Relaxed structures from a DFT study of Co on Sb's site in Sb2S3 (Pnma)

They can include metastable forms and reference structures, such as a clean host or a free molecule. Learned potentials proposed many of the starting structures, and made any amorphous part.

A periodic cell (CoS36Sb23, charge +3, atomic moments summing to 2.6 μB), relaxed in r2SCAN+rVV10 with forces of up to 0.22 eV/Å left:
60
Lattice="0 0 -11.2231 0 -11.4668 0 -11.522 0 0" pbc="T T T"
Sb -3.751 -10.304 -11.193
Sb -9.095 -6.385 -10.734
Sb -1.734 -7.178 -10.564
Sb -5.462 -6.855 -10.428
S -5.887 -1.422 -10.203
S -2.011 -1.446 -10.235
S -9.674 -1.394 -10.09
S -1.919 -9.428 -9.574
S -5.695 -9.212 -9.612
Sb -3.958 -2.534 -8.999
Sb -0.082 -2.54 -8.977
S -7.527 -6.275 -8.754
Sb -7.756 -2.509 -8.849
S -3.688 -6.32 -8.713
S -11.182 -6.974 -8.452
S -10.607 -8.903 -8.394
S -3.895 -0.527 -7.438
S -0.103 -0.542 -7.388
S -7.725 -0.498 -7.325
Sb -3.738 -8.386 -7.24
Sb -7.747 -8.298 -7.108
S -5.771 -3.46 -6.589
S -9.661 -3.429 -6.606
S -2.037 -3.468 -6.542
Co -11.366 -8.109 -6.427
S -5.711 -7.256 -6.004
S -1.917 -7.256 -5.912
Sb -1.976 -1.132 -5.789
S -9.426 -7.107 -5.723
Sb -5.865 -1.18 -5.654
Sb -9.666 -1.206 -5.554
Sb -3.877 -4.619 -4.861
Sb -7.769 -4.543 -4.902
S -11.481 -9.7 -4.84
Sb -0.078 -4.559 -4.822
S -7.658 -9.924 -4.68
S -3.858 -10.058 -4.522
S -7.74 -2.263 -3.893
S -0.038 -2.302 -3.827
S -3.969 -2.413 -3.67
Sb -5.737 -8.79 -3.505
Sb -1.942 -8.767 -3.439
Sb -9.543 -8.802 -3.318
S -5.861 -5.307 -3.124
S -9.641 -5.18 -3.091
S -1.922 -5.249 -3.088
S -9.563 -10.976 -2.034
S -1.84 -10.956 -1.961
S -5.885 -10.823 -1.827
Sb -5.623 -3.235 -1.814
Sb -9.699 -3.167 -1.605
Sb -1.907 -3.206 -1.582
S -11.437 -8.094 -1.062
S -7.676 -7.879 -1.055
S -3.659 -7.987 -0.979
Sb -11.494 -10.468 -0.385
S -3.83 -4.284 -0.353
S -0.004 -4.298 -0.271
Sb -7.594 -10.234 -0.163
S -7.875 -4.345 -0.202

A periodic cell (CoS36Sb23, charge +3, atomic moments summing to 4.1 μB), relaxed in r2SCAN+rVV10 with forces of up to 0.15 eV/Å left:
60
Lattice="0 0 -11.2231 0 -11.4668 0 -11.522 0 0" pbc="T T T"
Sb -3.838 -10.278 -11.177
Sb -9.191 -6.366 -10.844
Sb -1.756 -7.068 -10.643
Sb -5.557 -6.876 -10.407
S -5.851 -1.422 -10.192
S -1.968 -1.428 -10.211
S -9.652 -1.399 -10.078
S -1.965 -9.326 -9.65
S -5.686 -9.21 -9.591
Sb -3.916 -2.505 -8.959
Sb -7.72 -2.522 -8.857
Sb -0.064 -2.519 -8.923
S -11.219 -6.748 -8.843
S -7.632 -6.331 -8.836
S -3.722 -6.311 -8.744
S -10.777 -8.704 -8.419
S -3.871 -0.502 -7.408
S -0.068 -0.51 -7.356
S -7.696 -0.516 -7.323
Sb -3.721 -8.344 -7.233
Sb -7.772 -8.353 -7.049
S -5.747 -3.462 -6.575
S -9.637 -3.435 -6.601
S -2.015 -3.447 -6.539
Co -11.371 -8.208 -6.339
S -5.737 -7.257 -6.024
S -1.842 -7.203 -6.004
S -9.455 -7.101 -5.733
Sb -1.946 -1.122 -5.729
Sb -9.636 -1.198 -5.553
Sb -5.826 -1.175 -5.643
Sb -7.741 -4.556 -4.878
Sb -3.866 -4.609 -4.827
Sb -0.056 -4.557 -4.834
S -7.66 -9.958 -4.683
S -11.463 -9.842 -4.736
S -3.821 -10.037 -4.497
S -7.709 -2.282 -3.859
S -0.035 -2.293 -3.84
S -3.925 -2.399 -3.664
Sb -5.724 -8.841 -3.426
Sb -1.907 -8.864 -3.267
Sb -9.53 -8.85 -3.328
S -5.832 -5.319 -3.109
S -1.898 -5.275 -3.085
S -9.633 -5.171 -3.089
S -9.561 -10.992 -1.962
S -1.814 -11.004 -1.892
S -5.919 -10.907 -1.84
Sb -5.632 -3.253 -1.781
Sb -1.909 -3.239 -1.591
Sb -9.666 -3.15 -1.614
S -11.443 -8.088 -1.089
S -3.746 -8.063 -1.123
S -7.691 -7.938 -1.1
Sb -0.003 -10.422 -0.274
S -11.491 -4.314 -0.26
S -7.823 -4.315 -0.263
S -3.824 -4.293 -0.34
Sb -7.66 -10.285 -0.207

A periodic cell (CoS36Sb23, charge +5, atomic moments summing to 0.9 μB), relaxed in r2SCAN+rVV10 with forces of up to 0.18 eV/Å left:
60
Lattice="0 0 -11.2231 0 -11.4668 0 -11.522 0 0" pbc="T T T"
Sb -11.501 -10.168 -10.937
Sb -9.617 -6.719 -10.601
Sb -2.009 -6.743 -10.467
Sb -5.79 -6.772 -10.404
S -9.626 -1.501 -10.29
S -1.982 -1.494 -10.279
S -5.808 -1.582 -10.232
S -9.856 -8.863 -9.233
S -1.586 -8.845 -9.098
S -5.693 -9.013 -8.992
Sb -7.738 -2.616 -8.994
Sb -3.864 -2.583 -8.965
Sb -0.035 -2.534 -8.995
S -11.434 -5.973 -8.898
S -7.751 -6.129 -8.659
S -3.744 -6.094 -8.597
Co -11.409 -7.884 -7.935
S -0.03 -0.514 -7.452
Sb -7.566 -8.231 -7.39
S -7.758 -0.639 -7.434
S -3.86 -0.578 -7.434
Sb -3.872 -8.22 -7.323
S -5.791 -3.514 -6.677
S -9.795 -3.557 -6.592
S -1.839 -3.495 -6.597
S -10.425 -7.938 -6.051
S -5.762 -7.274 -5.903
S -0.657 -6.962 -5.939
Sb -9.665 -1.178 -5.715
Sb -1.994 -1.131 -5.716
Sb -5.821 -1.26 -5.628
Sb -7.692 -4.638 -4.986
Sb -3.917 -4.608 -4.973
Sb -0.085 -4.334 -4.835
S -7.7 -10.078 -4.493
S -3.793 -10.038 -4.549
S -11.487 -10.196 -4.218
S -7.706 -2.394 -3.956
S -3.883 -2.356 -3.966
S -0.047 -2.154 -3.786
Sb -5.75 -8.864 -3.503
S -9.79 -5.293 -3.33
S -1.858 -5.229 -3.256
Sb -1.898 -8.995 -3.176
S -5.776 -5.299 -3.236
Sb -9.555 -9.014 -3.095
S -5.701 -10.965 -1.732
Sb -5.772 -3.298 -1.713
Sb -9.627 -3.239 -1.679
S -9.501 -10.981 -1.556
S -1.974 -10.96 -1.628
Sb -1.938 -3.2 -1.628
S -0.011 -8.013 -0.921
S -7.556 -8.054 -0.752
S -3.879 -8.023 -0.704
S -7.7 -4.431 -0.481
S -3.824 -4.419 -0.425
S -0.01 -4.297 -0.414
Sb -7.565 -10.434 -0.056
Sb -3.836 -10.429 -0.064

A periodic cell (CoS36Sb23, charge +5, atomic moments summing to 2.5 μB), relaxed in r2SCAN+rVV10 with forces of up to 0.11 eV/Å left:
60
Lattice="0 0 -11.2231 0 -11.4668 0 -11.522 0 0" pbc="T T T"
Sb -11.468 -10.289 -11.058
Sb -9.626 -6.782 -10.461
Sb -1.877 -6.837 -10.473
Sb -5.674 -6.73 -10.252
S -9.604 -1.412 -10.209
S -5.766 -1.405 -10.186
S -1.938 -1.417 -10.219
S -1.753 -9.083 -9.299
S -9.843 -8.984 -9.188
S -5.777 -9.096 -9.149
Sb -7.695 -2.478 -8.923
Sb -3.829 -2.495 -8.936
Sb -0.001 -2.482 -8.9
S -11.415 -6.111 -8.765
S -3.737 -6.286 -8.582
S -7.633 -6.174 -8.619
Co -0.045 -8.189 -7.982
Sb -3.821 -8.543 -7.35
Sb -7.482 -8.346 -7.374
S -7.677 -0.461 -7.374
S -3.84 -0.494 -7.371
S -0.007 -0.441 -7.414
S -9.632 -3.383 -6.686
S -1.889 -3.423 -6.676
S -5.768 -3.414 -6.649
S -1.38 -7.295 -6.305
S -5.626 -7.347 -5.965
S -11.194 -8.226 -5.707
Sb -1.945 -1.16 -5.681
Sb -9.583 -1.129 -5.698
Sb -5.773 -1.185 -5.566
Sb -7.662 -4.541 -4.914
Sb -3.875 -4.526 -4.923
Sb -0.011 -4.469 -4.842
S -3.771 -9.955 -4.484
S -7.712 -9.891 -4.465
S -0.036 -9.908 -4.519
S -7.698 -2.29 -3.912
S -3.834 -2.279 -3.908
S -0.004 -2.255 -3.789
Sb -5.732 -8.746 -3.515
S -9.579 -5.258 -3.168
S -1.938 -5.262 -3.185
S -5.772 -5.217 -3.196
Sb -2.051 -8.806 -3.033
Sb -9.381 -8.786 -2.9
S -5.704 -10.96 -1.858
S -1.846 -10.959 -1.767
S -9.585 -10.992 -1.742
Sb -9.588 -3.259 -1.613
Sb -5.752 -3.261 -1.559
Sb -1.908 -3.269 -1.623
S -7.674 -8.115 -0.962
S -3.784 -8.082 -0.92
S -11.482 -8.027 -0.906
S -11.507 -4.331 -0.365
S -7.646 -4.372 -0.322
S -3.855 -4.388 -0.313
Sb -7.59 -10.485 -0.213
Sb -3.798 -10.462 -0.201

A periodic cell (CoS36Sb23, charge +4), relaxed in r2SCAN+rVV10 with forces of up to 0.12 eV/Å left:
60
Lattice="0 0 -11.2231 0 -11.4668 0 -11.522 0 0" pbc="T T T"
Sb -8.812 -10.264 -11.166
Co -1.045 -10.112 -11.202
Sb -6.669 -7.077 -10.484
Sb -10.587 -7.045 -10.506
Sb -2.794 -6.976 -10.417
S -4.846 -1.1 -10.28
S -1.002 -0.917 -10.346
S -8.708 -1.497 -10.22
S -2.669 -9.455 -9.746
S -10.852 -9.444 -9.705
S -6.486 -9.409 -9.511
Sb -2.869 -2.009 -9.017
Sb -10.699 -2.229 -8.923
S -8.625 -6.54 -8.736
S -4.66 -6.415 -8.693
S -0.932 -6.421 -8.69
Sb -6.856 -2.39 -8.735
S -10.553 -0.294 -7.275
S -6.792 -0.331 -7.306
Sb -8.597 -8.483 -7.159
Sb -4.692 -8.45 -7.157
S -2.922 -0.243 -7.25
Sb -0.89 -8.432 -7.042
S -8.683 -3.385 -7.004
S -4.813 -3.429 -6.789
S -1.018 -3.425 -6.743
S -6.662 -7.468 -5.922
S -10.449 -7.382 -5.861
S -2.807 -7.304 -5.855
Sb -8.679 -1.222 -5.693
Sb -4.825 -1.218 -5.597
Sb -0.997 -1.198 -5.577
Sb -2.899 -4.408 -5.096
Sb -10.604 -4.476 -4.915
Sb -6.74 -4.513 -4.938
S -4.701 -10.053 -4.402
S -0.963 -9.977 -4.424
S -8.671 -10.256 -4.27
S -10.528 -2.171 -3.89
S -6.795 -2.227 -3.89
S -2.939 -2.173 -3.867
S -4.876 -5.27 -3.305
S -0.946 -5.22 -3.286
S -8.683 -5.25 -3.228
Sb -6.684 -9.072 -3.119
Sb -2.846 -8.836 -3.14
Sb -10.607 -8.973 -3.038
Sb -4.866 -3.278 -1.765
Sb -0.987 -3.222 -1.714
S -6.454 -11.055 -1.577
Sb -8.661 -3.272 -1.64
S -10.902 -10.898 -1.427
S -2.653 -10.82 -1.428
S -4.765 -7.925 -1.085
S -0.942 -8.123 -0.984
S -8.585 -7.973 -1.022
S -2.919 -4.24 -0.413
S -6.709 -4.275 -0.339
S -10.643 -4.211 -0.322
Sb -4.698 -10.174 -0.009

A periodic cell (CoS36Sb23, charge +5, net moment 1 μB), relaxed in HSE06:
60
Lattice="0 0 -11.2231 0 -11.4668 0 -11.522 0 0" pbc="T T T"
Co -11.036 -9.734 -11.193
Sb -1.347 -6.527 -10.872
Sb -5.392 -6.96 -10.552
Sb -9.159 -6.937 -10.468
S -1.649 -1.197 -10.489
S -9.663 -1.487 -10.107
S -5.88 -1.535 -10.125
S -1.446 -9.373 -9.865
S -9.583 -9.188 -9.466
S -5.742 -9.225 -9.52
S -11.386 -6.224 -8.851
Sb -7.793 -2.577 -8.888
S -3.666 -6.4 -8.792
S -7.473 -6.38 -8.679
Sb -4.092 -2.501 -8.658
Sb -11.438 -2.449 -8.663
S -7.765 -0.547 -7.366
S -3.846 -0.452 -7.355
Sb -11.398 -8.252 -7.341
Sb -3.891 -8.321 -7.308
S -0.135 -0.436 -7.274
Sb -7.667 -8.368 -7.137
S -9.801 -3.334 -6.767
S -5.673 -3.345 -6.814
S -2.027 -3.445 -6.522
S -9.616 -7.228 -5.997
S -1.917 -7.207 -5.963
S -5.728 -7.32 -5.935
Sb -5.91 -1.14 -5.678
Sb -1.986 -1.163 -5.568
Sb -9.648 -1.147 -5.616
Sb -3.86 -4.555 -4.905
Sb -0.106 -4.509 -4.932
Sb -7.766 -4.69 -4.696
S -7.74 -10.061 -4.536
S -0.078 -10.058 -4.519
S -3.757 -10.059 -4.387
S -7.739 -2.342 -4.027
S -0.04 -2.32 -3.87
Sb -1.896 -8.561 -3.795
S -4.024 -2.385 -3.794
Sb -9.626 -8.964 -3.332
Sb -5.747 -8.922 -3.292
S -1.98 -5.224 -3.193
S -9.654 -5.268 -3.138
S -5.913 -5.319 -3.117
S -6.03 -11.005 -1.844
Sb -2.11 -3.18 -1.796
S -9.858 -10.85 -1.605
Sb -5.873 -3.335 -1.601
Sb -9.691 -3.345 -1.531
S -3.872 -8.246 -1.05
S -7.666 -8.099 -0.956
S -11.116 -7.618 -0.982
S -3.927 -4.295 -0.415
S -0.238 -4.228 -0.288
S -7.859 -4.449 -0.241
S -1.477 -10.84 -0.047
Sb -7.91 -10.397 -0.046
Sb -4.408 -10.412 -0.046

A periodic cell (CoS36Sb23, charge +4), relaxed in HSE06:
60
Lattice="0 0 -11.2231 0 -11.4668 0 -11.522 0 0" pbc="T T T"
S -8.36 -4.714 -11.181
Sb -4.291 -10.535 -11.145
Sb -1.497 -6.805 -10.789
Sb -5.377 -6.995 -10.565
Sb -9.142 -6.925 -10.395
S -1.431 -9.384 -10.302
S -5.81 -1.385 -10.23
S -2.069 -1.439 -10.184
S -9.766 -1.349 -10.07
S -9.615 -9.245 -9.55
S -5.645 -9.242 -9.465
Sb -3.966 -2.524 -8.983
S -11.344 -6.293 -8.915
Sb -0.163 -2.468 -8.911
S -3.457 -6.544 -8.845
Sb -7.862 -2.415 -8.813
S -7.529 -6.432 -8.609
Sb -11.421 -8.29 -7.35
S -3.977 -0.557 -7.388
Sb -3.768 -8.414 -7.258
S -7.734 -0.466 -7.315
S -0.211 -0.508 -7.314
Sb -7.62 -8.458 -7.1
S -9.658 -3.361 -6.689
S -5.856 -3.447 -6.545
S -2.159 -3.437 -6.487
S -9.614 -7.301 -6.015
S -5.64 -7.322 -6.035
S -1.843 -7.204 -5.946
Sb -2.064 -1.118 -5.757
Sb -5.956 -1.163 -5.646
Sb -9.739 -1.232 -5.485
Sb -7.808 -4.538 -4.993
Sb -3.959 -4.585 -4.865
Sb -0.139 -4.536 -4.81
S -7.646 -10.013 -4.526
S -0.005 -10.015 -4.43
S -3.643 -9.965 -4.286
S -7.831 -2.33 -3.929
S -0.03 -2.29 -3.86
Sb -1.784 -8.493 -3.659
S -4.156 -2.447 -3.601
Sb -9.525 -8.867 -3.392
Sb -5.635 -8.859 -3.184
S -5.981 -5.379 -3.17
S -9.745 -5.281 -3.185
S -1.966 -5.116 -3.114
S -5.92 -10.955 -1.795
Sb -5.729 -3.364 -1.838
S -9.708 -10.7 -1.599
Sb -9.77 -3.433 -1.562
Sb -2.026 -3.103 -1.553
S -1.327 -10.195 -0.968
S -3.913 -8.221 -1.011
S -7.565 -8.025 -0.857
S -10.898 -7.682 -0.847
S -3.88 -4.284 -0.395
S -0.217 -4.23 -0.262
Sb -7.821 -10.361 -0.019
Co -10.98 -9.694 -0.042

A periodic cell (CoS36Sb23, charge +4, net moment 2 μB), relaxed in HSE06 with forces of up to 0.13 eV/Å left:
60
Lattice="0 0 -11.2231 0 -11.4668 0 -11.522 0 0" pbc="T T T"
S -8.331 -4.719 -11.172
Sb -4.321 -10.581 -11.14
Sb -1.403 -6.797 -10.824
Sb -5.365 -7.009 -10.556
S -1.415 -9.444 -10.364
Sb -9.16 -6.921 -10.406
S -5.816 -1.396 -10.244
S -2.068 -1.43 -10.203
S -9.756 -1.38 -10.062
S -5.666 -9.263 -9.471
S -9.604 -9.242 -9.508
Sb -3.967 -2.517 -8.997
S -11.331 -6.294 -8.895
Sb -0.17 -2.464 -8.906
S -3.478 -6.556 -8.838
Sb -7.872 -2.446 -8.787
S -7.54 -6.447 -8.61
S -3.968 -0.547 -7.409
Sb -3.802 -8.401 -7.251
Sb -11.44 -8.278 -7.297
S -7.724 -0.47 -7.326
S -0.223 -0.494 -7.326
Sb -7.641 -8.465 -7.089
S -9.652 -3.349 -6.709
S -5.842 -3.44 -6.549
S -2.157 -3.434 -6.491
S -9.622 -7.31 -5.975
S -5.674 -7.325 -6.005
S -1.862 -7.186 -5.945
Sb -2.07 -1.108 -5.767
Sb -5.952 -1.155 -5.656
Sb -9.743 -1.227 -5.494
Sb -7.795 -4.529 -4.975
Sb -3.949 -4.553 -4.871
Sb -0.129 -4.522 -4.806
S -7.659 -10.026 -4.508
S -0.035 -10.025 -4.443
S -3.652 -9.963 -4.253
S -7.829 -2.303 -3.945
S -0.025 -2.268 -3.877
Sb -1.798 -8.473 -3.658
S -4.155 -2.43 -3.594
Sb -9.551 -8.918 -3.355
Sb -5.649 -8.854 -3.163
S -5.987 -5.37 -3.171
S -9.725 -5.26 -3.202
S -1.949 -5.098 -3.113
S -5.942 -10.973 -1.794
Sb -5.729 -3.353 -1.838
S -9.708 -10.834 -1.638
Sb -9.761 -3.45 -1.533
Sb -2.027 -3.078 -1.545
S -1.313 -10.173 -1.023
S -3.913 -8.25 -0.995
S -10.862 -7.483 -0.893
S -7.593 -8.059 -0.849
S -3.876 -4.281 -0.409
S -0.231 -4.202 -0.23
Co -10.893 -9.713 -0.063
Sb -7.827 -10.399 -0.015

A periodic cell (CoS36Sb23, charge +3, net moment 3 μB), relaxed in HSE06 with forces of up to 0.12 eV/Å left:
60
Lattice="0 0 -11.2231 0 -11.4668 0 -11.522 0 0" pbc="T T T"
Sb -7.423 -10.39 -11.111
Co -11.423 -9.736 -11.066
Sb -1.775 -6.859 -10.667
Sb -9.577 -6.909 -10.649
Sb -5.645 -6.928 -10.4
S -9.648 -1.454 -10.146
S -2.01 -1.463 -10.124
S -5.83 -1.437 -10.145
S -1.738 -9.225 -9.785
S -5.544 -9.38 -9.662
S -9.774 -9.136 -9.478
Sb -7.756 -2.552 -8.916
Sb -3.881 -2.555 -8.893
Sb -0.053 -2.551 -8.933
S -0.056 -6.254 -8.803
S -7.505 -6.471 -8.74
S -3.843 -6.441 -8.706
Sb -11.375 -8.343 -7.547
S -7.734 -0.567 -7.373
S -3.881 -0.565 -7.353
S -0.04 -0.549 -7.397
Sb -7.6 -8.346 -7.112
Sb -3.928 -8.307 -7.053
S -1.977 -3.468 -6.662
S -9.647 -3.46 -6.619
S -5.812 -3.425 -6.565
S -9.566 -7.273 -6.098
S -2.101 -7.167 -5.854
S -5.789 -7.259 -5.789
Sb -9.626 -1.21 -5.692
Sb -1.956 -1.248 -5.692
Sb -5.802 -1.193 -5.596
Sb -7.685 -4.491 -4.848
Sb -3.877 -4.485 -4.82
Sb -0.015 -4.518 -4.799
S -0.148 -10.023 -4.613
S -7.879 -10.087 -4.38
S -3.878 -10.055 -4.379
S -7.733 -2.254 -3.864
S -0.058 -2.27 -3.864
S -3.864 -2.222 -3.868
Sb -1.991 -8.572 -3.769
Sb -9.81 -8.829 -3.466
Sb -5.874 -8.943 -3.182
S -5.796 -5.153 -3.106
S -9.652 -5.139 -3.102
S -1.961 -5.131 -3.08
S -5.826 -10.987 -1.712
S -10.101 -10.686 -1.536
Sb -9.627 -3.176 -1.533
Sb -5.808 -3.201 -1.546
Sb -1.98 -3.174 -1.515
S -0.44 -11.367 -1.27
S -3.777 -8.044 -1.155
S -7.807 -8.205 -0.959
S -11.463 -7.73 -1.002
S -7.71 -4.309 -0.327
S -3.905 -4.303 -0.303
S -0.038 -4.23 -0.283
Sb -3.724 -10.177 -0.08

A periodic cell (CoS36Sb23, charge +2), relaxed in HSE06 with forces of up to 0.11 eV/Å left:
60
Lattice="0 0 -11.2231 0 -11.4668 0 -11.522 0 0" pbc="T T T"
Sb -7.634 -10.236 -11.153
Sb -3.894 -10.226 -11.152
Co 0.001 -9.727 -11.12
Sb -9.677 -6.816 -10.584
Sb -1.846 -6.815 -10.571
Sb -5.753 -6.896 -10.432
S -1.951 -1.451 -10.162
S -9.619 -1.442 -10.164
S -5.787 -1.419 -10.175
S -9.84 -9.155 -9.711
S -1.672 -9.149 -9.703
S -5.762 -9.339 -9.621
Sb -7.712 -2.514 -8.927
Sb -3.851 -2.518 -8.923
Sb -0.018 -2.521 -8.923
S -7.595 -6.472 -8.716
S -3.92 -6.48 -8.712
S -11.519 -6.218 -8.745
Sb -11.514 -8.317 -7.396
S -7.686 -0.561 -7.352
S -3.857 -0.565 -7.353
S -0.008 -0.561 -7.369
Sb -7.648 -8.36 -7.092
Sb -3.866 -8.378 -7.081
S -9.598 -3.465 -6.602
S -5.761 -3.452 -6.579
S -1.921 -3.464 -6.605
S -9.554 -7.254 -5.968
S -1.946 -7.262 -5.973
S -5.749 -7.341 -5.824
Sb -9.611 -1.218 -5.657
Sb -1.935 -1.219 -5.651
Sb -5.773 -1.219 -5.621
Sb -7.665 -4.55 -4.851
Sb -3.838 -4.548 -4.85
S -0.026 -9.981 -4.755
Sb -11.512 -4.534 -4.845
S -7.799 -10.1 -4.307
S -3.763 -10.088 -4.337
S -7.682 -2.318 -3.871
S -3.841 -2.315 -3.872
S -0.003 -2.316 -3.86
Sb -9.724 -8.797 -3.528
Sb -1.849 -8.787 -3.536
Sb -5.789 -8.926 -3.104
S -9.591 -5.2 -3.113
S -5.75 -5.219 -3.116
S -1.913 -5.204 -3.113
S -5.76 -10.945 -1.642
S -10.509 -10.729 -1.625
S -1.032 -10.723 -1.613
Sb -9.566 -3.229 -1.582
Sb -5.746 -3.245 -1.592
Sb -1.92 -3.234 -1.582
S -7.772 -8.095 -1.061
S -3.755 -8.087 -1.051
S 0 -7.804 -0.879
S -11.498 -4.271 -0.305
S -7.645 -4.307 -0.303
S -3.838 -4.305 -0.301

A periodic cell (CoS36Sb23, charge +1, net moment 1 μB), relaxed in HSE06:
60
Lattice="0 0 -11.2231 0 -11.4668 0 -11.522 0 0" pbc="T T T"
Sb -3.665 -10.277 -11.203
Sb -1.874 -6.846 -10.608
Sb -5.73 -7.011 -10.508
Sb -9.617 -6.914 -10.533
S -5.797 -1.462 -10.145
S -9.61 -1.417 -10.132
S -1.974 -1.433 -10.139
S -9.911 -9.264 -9.833
S -1.613 -9.208 -9.848
S -5.749 -9.193 -9.443
Sb -7.707 -2.533 -8.909
Sb -3.874 -2.537 -8.902
Sb -0.027 -2.491 -8.901
S -7.806 -6.386 -8.784
S -3.746 -6.383 -8.771
S -11.494 -6.285 -8.802
S -7.686 -0.575 -7.334
S -3.864 -0.57 -7.344
S -0.019 -0.545 -7.33
Sb -7.707 -8.355 -7.231
Sb -3.841 -8.336 -7.247
Sb -11.515 -8.243 -7.177
S -5.759 -3.455 -6.566
S -1.931 -3.453 -6.576
S -9.615 -3.446 -6.572
S -5.783 -7.305 -6.039
S -1.918 -7.197 -5.951
S -9.586 -7.202 -5.947
Sb -9.605 -1.201 -5.614
Sb -5.777 -1.214 -5.609
Sb -1.945 -1.204 -5.63
Sb -7.689 -4.552 -4.843
Sb -3.829 -4.555 -4.828
Sb -11.519 -4.544 -4.837
S -7.735 -10.067 -4.463
S -11.518 -9.992 -4.546
S -3.751 -10.064 -4.419
S -7.678 -2.316 -3.868
S -0.011 -2.308 -3.854
S -3.864 -2.325 -3.844
Sb -9.613 -8.885 -3.308
Sb -1.86 -8.908 -3.289
Sb -5.765 -9.04 -3.185
S -9.601 -5.166 -3.101
S -5.767 -5.228 -3.109
S -1.915 -5.177 -3.089
S -5.781 -10.975 -1.703
Sb -5.764 -3.256 -1.587
Sb -9.592 -3.18 -1.587
Sb -1.92 -3.184 -1.589
S -9.909 -10.693 -1.537
S -1.586 -10.693 -1.513
S -11.5 -7.876 -1.087
S -7.66 -8.032 -0.99
S -3.857 -8.028 -0.992
S -7.707 -4.304 -0.313
S -3.825 -4.279 -0.315
S -11.501 -4.224 -0.316
Co -11.511 -9.808 -0.153
Sb -7.826 -10.304 -0.023

A periodic cell (CoS36Sb23), relaxed in HSE06:
60
Lattice="0 0 -11.2231 0 -11.4668 0 -11.522 0 0" pbc="T T T"
Sb -7.851 -10.286 -11.218
Sb -3.683 -10.287 -11.213
Sb -9.65 -6.87 -10.625
Sb -1.861 -6.875 -10.615
Sb -5.753 -6.989 -10.463
S -5.788 -1.473 -10.138
S -1.964 -1.452 -10.133
S -9.614 -1.437 -10.138
S -9.893 -9.223 -9.836
S -1.616 -9.221 -9.826
S -5.772 -9.19 -9.43
Sb -3.868 -2.555 -8.9
Sb -7.705 -2.546 -8.909
Sb -0.022 -2.51 -8.893
S -7.758 -6.36 -8.776
S -3.764 -6.377 -8.77
S -11.51 -6.28 -8.811
S -7.692 -0.576 -7.353
S -3.859 -0.58 -7.352
Sb -7.682 -8.298 -7.253
S -0.011 -0.55 -7.345
Sb -3.822 -8.312 -7.234
Sb -11.506 -8.215 -7.19
S -5.766 -3.453 -6.582
S -9.61 -3.448 -6.578
S -1.916 -3.448 -6.585
S -5.749 -7.319 -5.992
S -1.906 -7.179 -5.958
S -9.587 -7.177 -5.946
Sb -9.609 -1.195 -5.626
Sb -5.777 -1.209 -5.621
Sb -1.945 -1.197 -5.625
Sb -7.68 -4.556 -4.841
Sb -3.829 -4.556 -4.838
Sb -11.514 -4.539 -4.845
S -0.014 -9.988 -4.539
S -7.762 -10.106 -4.429
S -3.772 -10.109 -4.445
S -7.679 -2.315 -3.877
S -3.851 -2.311 -3.882
S -0.006 -2.302 -3.861
Sb -9.638 -8.91 -3.278
Sb -1.913 -8.916 -3.281
Sb -5.771 -9.081 -3.185
S -9.593 -5.16 -3.098
S -5.753 -5.2 -3.11
S -1.918 -5.161 -3.096
S -5.745 -11.002 -1.686
Sb -9.576 -3.167 -1.588
Sb -5.747 -3.215 -1.58
Sb -1.915 -3.171 -1.581
S -9.931 -10.715 -1.515
S -1.607 -10.716 -1.505
S 0.001 -7.899 -1.061
S -7.659 -8.056 -1.003
S -3.861 -8.052 -0.988
S -7.671 -4.272 -0.325
S -3.818 -4.274 -0.321
S -11.502 -4.223 -0.33
Co 0 -9.839 -0.12

A periodic cell (CoS36Sb23, charge -2, net moment 2 μB), relaxed in HSE06 with forces of up to 0.16 eV/Å left:
60
Lattice="0 0 -11.2231 0 -11.4668 0 -11.522 0 0" pbc="T T T"
Sb -3.657 -10.293 -11.216
Sb -9.689 -6.95 -10.721
Sb -1.826 -6.94 -10.708
Sb -5.755 -6.879 -10.298
S -5.789 -1.483 -10.101
S -1.968 -1.461 -10.116
S -9.613 -1.446 -10.121
S -9.741 -9.173 -9.691
S -1.775 -9.162 -9.686
S -5.757 -9.107 -9.355
S -11.514 -6.247 -8.864
Sb -7.712 -2.569 -8.891
Sb -3.868 -2.576 -8.884
Sb -0.024 -2.525 -8.895
S -7.648 -6.208 -8.697
S -3.852 -6.221 -8.702
S -0.013 -0.556 -7.354
Sb -7.669 -8.2 -7.269
Sb -3.816 -8.216 -7.267
Sb -11.503 -8.149 -7.262
S -7.707 -0.582 -7.348
S -3.848 -0.586 -7.348
S -9.621 -3.452 -6.568
S -5.77 -3.437 -6.581
S -1.91 -3.449 -6.573
S -9.619 -7.135 -5.953
S -1.868 -7.142 -5.959
S -5.737 -7.299 -5.909
Sb -9.618 -1.187 -5.618
Sb -5.781 -1.192 -5.608
Sb -1.94 -1.186 -5.621
Sb -11.519 -4.556 -4.835
Sb -7.688 -4.57 -4.849
Sb -3.83 -4.567 -4.841
S -7.731 -10.101 -4.53
S -3.805 -10.107 -4.528
S -0.01 -10.121 -4.524
S -7.684 -2.311 -3.895
S -3.851 -2.305 -3.899
S -0.006 -2.308 -3.857
Sb -9.622 -9.097 -3.218
Sb -5.771 -9.126 -3.206
Sb -1.923 -9.105 -3.215
S -9.581 -5.153 -3.095
S -5.756 -5.165 -3.108
S -1.937 -5.148 -3.094
S -5.759 -11.033 -1.709
S -9.744 -10.943 -1.589
S -1.779 -10.944 -1.578
Sb -5.75 -3.171 -1.576
Sb -9.575 -3.136 -1.601
Sb -1.922 -3.131 -1.595
S -11.515 -7.716 -1.105
S -7.689 -8.092 -1.042
S -3.83 -8.091 -1.033
S -11.508 -4.162 -0.33
S -7.663 -4.244 -0.343
S -3.829 -4.242 -0.34
Co -0.001 -9.955 -0.196
Sb -7.871 -10.296 -0.003
